DFT results

With PBEsol, we obtain for delafossite AgScO$_2$ [R$\bar{3}$m] a mean atomic volume of 14 A^3/atom.

Calculations on orthorhombic IrRu$_3$ [Pmm2] with MACE-MPA-0 (machine-learned potential) yield a mean atomic volume of 14 A^3/atom.

Calculations on w-BN [P63mc] (+2% uniaxial strain along [0001]) with vdW-DF-cx yield a mean atomic volume of 6 A^3/atom. In the lab, unstrained BN (F-43m) shows a volume of 5.91 Å³/atom (diffraction).

With PBE, we obtain for CdMg3STe3 [Pmm2] a mean atomic volume of 32 A^3/atom.

With PBE+D3(BJ), we obtain for ice VIII (water) ((001) biaxial strain, ε = -0.5%) a mean atomic volume of 6 A^3/atom. When unstrained H2O (I41/amd) is measured, the volume is 6.20 Å³/atom (diffraction).

Calculations on CdZnTe2 [R3m] with PBEsol yield a mean atomic volume of 31 A^3/atom.

Calculations on hexagonal Ga$_4$N$_3$P [P$\bar{6}$m2] with r2SCAN+D3(BJ) yield a mean atomic volume of 18 A^3/atom.

With PBEsol, we obtain for tetragonal NiMn$_3$F$_8$ [P$\bar{4}$2m] a mean atomic volume of 11 A^3/atom.

Calculations on trigonal ZnAgLuP$_2$ [P3m1] with PBEsol yield a mean atomic volume of 18 A^3/atom.

With PBE, we obtain for ordered In0.5Ga0.25Al0.25As [#8] a mean atomic volume of 26 A^3/atom.

With PBEsol+D3(BJ), we obtain for orthorhombic Cd$_2$Mg$_2$S$_3$Se [Cmmm] ((010) biaxial strain, ε = -1%) a mean atomic volume of 19 A^3/atom.

Calculations on trigonal Mo$_2$W$_2$TaC$_5$ [P3m1] (at 3 GPa) with r2SCAN yield a mean atomic volume of 10 A^3/atom.

Calculations on tetragonal Sn$_2$Y$_2$O$_5$Se$_2$ [I4/mmm] (at 4 GPa) with PBEsol yield a mean atomic volume of 16 A^3/atom.

Calculations on tetragonal GaInPAs [P$\bar{4}$m2] with PBE yield a mean atomic volume of 25 A^3/atom.

With RPBE, we obtain for SrHfO3 [R3m] (at 5 GPa) (remark: doubtful) a mean atomic volume of 14 A^3/atom.

With MACE-MPA-0 (machine-learned potential), we obtain for orthorhombic TaSi [Cmmm] a mean atomic volume of 16 A^3/atom.

Calculations on tetragonal Ni$_6$PdMn [P4/mmm] with LDA (remark: doubtful) yield a mean atomic volume of 11 A^3/atom.

With PET-OMAD-S (machine-learned potential), we obtain for orthorhombic HAlO$_2$ [Pmn2$_1$] a mean atomic volume of 7 A^3/atom. Measurements on it find a volume of 7.05 Å³/atom (diffraction).

With PBE, we obtain for Cs2SrV4O12 [P4/mmm] (at 6 GPa) a mean atomic volume of 17 A^3/atom. In the lab, Cs2SrV4O12 (P4/mmm) at ambient pressure shows a volume of 18.41 Å³/atom (diffraction).

Calculations on Ru2SnSeS2 [Pc] (+1% uniaxial strain along [010]) with PET-MAD-S 1.6 (machine-learned potential) yield a mean atomic volume of 18 A^3/atom.

With PBEsol, we obtain for CoPtAl2 [P4/mmm] (at 6 GPa) a mean atomic volume of 12 A^3/atom.

Calculations on tetragonal TiLuGe [P4/nmm] with MACE-MPA-0 (machine-learned potential) yield a mean atomic volume of 20 A^3/atom.

With PBE, we obtain for CdZnSSe [Pmm2] (+1.6% biaxial strain in the (001) plane) a mean atomic volume of 25 A^3/atom.

Calculations on cubic perovskite PbSnO3 [Pm-3m] with PBE yield a mean atomic volume of 14 A^3/atom. When PbSnO3 (Fd-3m) is measured, the volume is 15.39 Å³/atom (diffraction).

With PBEsol, we obtain for Mo4GaSe8 [F-43m] a mean atomic volume of 20 A^3/atom. As measured, Mo4GaSe8 (F-43m) has a volume of 20.17 Å³/atom (diffraction).

Calculations on tetragonal Ti$_2$HfN$_2$O [I4mm] ((001) biaxial strain, ε = -3%) with PET-OMat-S (machine-learned potential) yield a mean atomic volume of 10 A^3/atom.

With PBEsol, we obtain for orthorhombic V$_3$NbO$_8$ [Pmmm] a mean atomic volume of 10 A^3/atom.

With PBEsol, we obtain for Ti4GeSi7 [C2] (+1.5% uniaxial strain along [001]) a mean atomic volume of 14 A^3/atom.

With PET-OMat-S (machine-learned potential), we obtain for Ca4HfN4 [P-1] a mean atomic volume of 17 A^3/atom.

Calculations on rock-salt sodium bromide ((111) biaxial strain, ε = +1.5%) with r2SCAN+D3(BJ) yield a mean atomic volume of 26 A^3/atom. When unstrained NaBr (Fm-3m) is measured, the volume is 26.65 Å³/atom (305 K, diffraction).

With AM05+U, we obtain for hexagonal YGdN$_2$ [P$\bar{6}$m2] (at 15 GPa) a mean atomic volume of 16 A^3/atom.

With WC, we obtain for orthorhombic NiHfSi$_2$ [Pmn2$_1$] ((001) biaxial strain, ε = +0.5%) a mean atomic volume of 14 A^3/atom.